{"formula": "monoclinic ordered Mg0.25Cd0.75S0.5Te0.5", "sg": "Cm", "xc": "r2SCAN", "calculated band gap [eV]": 1.34}
{"formula": "cubic La3CAs", "sg": "Pm-3m", "case": "on the lattice of La3CSb", "xc": "PBEsol+SOC", "calculated band gap [eV]": 0.00}
{"formula": "Pb2ScNbO6", "sg": "P4/mmm", "xc": "HSE06", "calculated band gap [eV]": 2.46, "experiment": "Pb2ScNbO6 (alloy, Pm-3m): band gap 3.2 eV (optical absorption edge)"}
{"formula": "tetragonal Zr2Si", "sg": "I4/mcm", "xc": "HSE06", "calculated band gap [eV]": 0.00, "experiment": "band gap 0 eV (tetragonal, metallic, no gap)"}
{"formula": "rhombohedral FeBiO3", "case": "-2% biaxial strain in the (0001) plane", "xc": "PBEsol0", "calculated band gap [eV]": 4.24}
{"formula": "tetragonal RbCsTe", "sg": "P42/mmc", "xc": "HSE06", "calculated band gap [eV]": 2.43}
{"formula": "trigonal SnZr2S5Se", "sg": "P3m1", "case": "at 1 GPa", "xc": "HSE06+D3(BJ)", "calculated band gap [eV]": 1.01}
{"formula": "monoclinic ordered Ba0.2Ca0.8Te", "sg": "C2/m", "case": "-1.5% biaxial strain in the (001) plane", "xc": "HSE06", "calculated band gap [eV]": 2.03}
{"formula": "TiNb5Fe4Pd2", "sg": "I4/mmm", "xc": "HSE06", "calculated band gap [eV]": 0.00}
{"formula": "RbTlPdF3Br", "sg": "Pm", "xc": "PBEsol", "calculated band gap [eV]": 1.37}
{"formula": "triclinic Ag2BaGeSSe3", "sg": "P1", "case": "+1% uniaxial strain along [100]", "xc": "GW (G0W0 from r2SCAN)", "calculated band gap [eV]": 1.30}
{"formula": "ZrRuPdGa", "sg": "F-43m", "case": "on the lattice of ZrRuCoGa", "xc": "HSE06", "calculated band gap [eV]": 0.00}
{"formula": "cubic Sc3CdC", "sg": "Pm-3m", "xc": "HSE06", "calculated band gap [eV]": 0.00}
{"formula": "trigonal PtHf2S6", "sg": "P-3m1", "case": "-1% uniaxial strain along [11-20]", "xc": "r2SCAN50+SOC", "calculated band gap [eV]": 3.87}
{"formula": "trigonal ordered Sn0.5Ge0.5", "sg": "P3m1", "xc": "HISS", "calculated band gap [eV]": 0.42}
{"formula": "rhombohedral TiHf2Se6", "sg": "R-3", "xc": "HSE06+D3(BJ)", "calculated band gap [eV]": 0.44}
{"formula": "KNaCdO2", "sg": "C2/m", "case": "on the lattice of RbNaCdO2", "xc": "HSE06", "calculated band gap [eV]": 2.34}
{"formula": "TiZrV2N4", "sg": "P3m1", "xc": "HSE06", "calculated band gap [eV]": 0.00}
{"formula": "SrBaMgPAs", "sg": "Cmc21", "xc": "r2SCAN", "calculated band gap [eV]": 1.33}
{"formula": "orthorhombic RbCsSbF5", "sg": "Amm2", "case": "-0.8% biaxial strain in the (100) plane", "xc": "N12", "calculated band gap [eV]": 5.01}
{"formula": "Ca3Fe2PbO9", "sg": "P-3m1", "case": "on the lattice of Ba3Fe2PbO9", "xc": "vdW-DF2", "calculated band gap [eV]": 0.00}
{"formula": "HfPtSi", "sg": "F-43m", "xc": "rSCAN", "calculated band gap [eV]": 1.45}
{"formula": "KYS2", "sg": "P-3m1", "case": "on the lattice of KBiS2", "xc": "WC", "calculated band gap [eV]": 2.42, "experiment": "KYS2 (R-3m): band gap 4.01 eV (doped, band edge in photoluminescence excitation)"}
{"formula": "rhombohedral NaPS2", "sg": "R3m", "xc": "HSE06", "calculated band gap [eV]": 1.17}